Q: What does r²SCAN give for the SnS2(110) surface (I-42d) (9.7 Å film)?
A: The IP is 6.78 eV.
When SnS2 (P-3m1) is measured, the ionisation energy is 6.54 eV.

Task: estimate the GGA-PBE result for the (11-20) surface of hexagonal CsMgCl3 (P63/mmc) (11.2 Å film).
Answer: IP 6.76 eV

Task: estimate the r2SCAN+D3(BJ)-ATM result for the Cd3Hg2S3Se2(11-20) surface (R3m) (6.4 Å film).
Answer: IP 5.81 eV

Task: estimate the GGA-PBEsol result for the 2H-Ge(10-10) surface (10.4 Å film, hydrogen-capped).
Answer: IP 4.28 eV

Task: estimate the GGA-PBEsol result for the CsRbTiF6(11-20) surface (P3m1) (6.0 Å film).
Answer: IP 7.61 eV

Q: What does TPSS give for a freestanding sheet of GeSSe (P3m1) (2 layers) (remark: doubtful)?
A: The IP is 6.03 eV.

Task: estimate the r²SCAN result for a (10-10) film of InN (about 12 Å thick).
Answer: IP 5.23 eV

Q: What does r²SCAN give for the ordered Sc0.5Al0.5N(110) surface (P4/mmm) (4.3 Å film)?
A: The IP is 3.67 eV.

Q: What does GGA-PBE give for the α-KBH4(001) surface (F-43m) (10.0 Å film)?
A: The IP is 6.68 eV.

Q: What does HSE06@PBE give for the InGaAlN3(001) surface (P21) (9.8 Å film)?
A: The IP is 6.89 eV.

Q: What does PBE+D4 give for the ordered Ga0.8Al0.2As(100) surface (I-4) (18.0 Å film)?
A: The IP is 4.94 eV.

Q: What does HSE06@PBE give for the SnF2(111) surface (Fm-3m) (16.7 Å film)?
A: The IP is 6.38 eV.

Task: estimate the PBE+D3 result for a freestanding sheet of BiSbTe3 (P2/m) (1 layer).
Answer: IP 5.18 eV

Q: What does GGA-PBE give for the NbNO(100) surface (I41md) (7.8 Å film)?
A: The IP is 6.35 eV.

Task: estimate the HSE result for the MgO(001) surface (Fm-3m) (12.7 Å film).
Answer: IP 6.38 eV
When MgO (Fm-3m) is measured, the ionisation energy is 6.7 eV (MIES).

Q: What does GGA-PBE give for the Sn2GeSeTe2(11-20) surface (P3m1) (8.7 Å film)?
A: The IP is 4.72 eV.

Q: What does r2SCAN+D3(BJ) give for the (100) surface of alpha-MgH2 (P42/mnm) (11.3 Å film)?
A: The IP is 6.40 eV.

Task: estimate the GGA-PBE result for a (0001) film of GaAlO3 (about 9 Å thick, with Bi for the outermost Ga).
Answer: IP 4.44 eV

Task: estimate the GGA-PBE result for a freestanding sheet of α-GeSe (1 layer).
Answer: IP 4.48 eV
Experiment gives GeSe (orthorhombic (GeS-type, Pnma)) an ionisation energy of 5.47 eV (photoemission).

Q: What does DFT-LDA give for a sheet of InSbTe3 (R3m) (1 layer) (remark: doubtful)?
A: The IP is 5.07 eV.

Q: What does BLYP give for a freestanding sheet of HfZrSeS3?
A: The IP is 5.91 eV.

Q: What does PBE+D3(BJ) give for a sheet of In2SeS (R3m) (1 layer) (remark: doubtful)?
A: The IP is 6.09 eV.

Task: estimate the MS2 result for the ordered CdSe0.5Te0.5(11-20) surface (R3m) (11.1 Å film).
Answer: IP 5.53 eV

Q: What does GGA-PBEsol give for the (001) surface of sylvite (KCl) (9.4 Å film)?
A: The IP is 6.23 eV.
Experimentally, KCl (Fm-3m) has an ionisation energy of 8.72 eV (photoelectric threshold).

Q: What does GGA-PBE give for the hexagonal CdTe(11-20) surface (9.4 Å film)?
A: The IP is 5.44 eV.
Experimentally, CdTe (F-43m) has an ionisation energy of 5.9 eV (photoemission threshold).

Task: estimate the GGA-PBE result for Ga substituting for Cr in a sheet of GeCrTe3 (1 in 6).
Answer: IP 4.96 eV

Q: What does GGA-PBE give for the (100) surface of InGa2As3 (Imm2) (8.1 Å film)?
A: The IP is 4.90 eV.

Q: What does PBE+D3(BJ) give for a freestanding sheet of Sb2Se3 (Pnma) (1 layer)?
A: The IP is 5.17 eV.
As measured, Sb2Se3 (orthorhombic, Pbnm setting, Pnma) has an ionisation energy of 5.13 eV ((100) face, XPS valence band edge and secondary electron cut-off).

Task: estimate the HSE06@PBE result for the (11-20) surface of GaAlN2 (P3m1) (4.7 Å film).
Answer: IP 6.32 eV

Q: What does GGA-PBE give for the ordered InP0.5Sb0.5(11-20) surface (R3m) (4.4 Å film)?
A: The IP is 5.10 eV.

Q: What does PBE+D4 give for a freestanding sheet of InS?
A: The IP is 6.55 eV.

Task: estimate the PBEsol+D3(BJ) result for a freestanding sheet of tetradymite-type Sb2SeTe2 (3 layers).
Answer: IP 4.69 eV